DFT results

r²SCAN gives silver(II) sulfate in C2/c a largest site-resolved magnetic moment of 0.47 μ_B, a saturation magnetic polarisation J_s of 0.00 T and an energy of the lowest non-ferromagnetic order relative to the ferromagnetic state of -10 meV per magnetic atom. When LuFeO3 (Pnma) is measured, the saturation magnetisation is 0.0119 T (orthorhombically distorted perovskite). When LuFeO3 (P63cm) is measured, the ordered moment is 2.84 μB (for Fe, 6 K, neutron diffraction). r²SCAN+U gives orthorhombic LuFeO3 in Pnma a largest site-resolved magnetic moment of 3.93 μ_B, a saturation magnetic polarisation J_s of 0.00 T and an energy of the lowest non-ferromagnetic order relative to the ferromagnetic state of -197 meV per magnetic atom.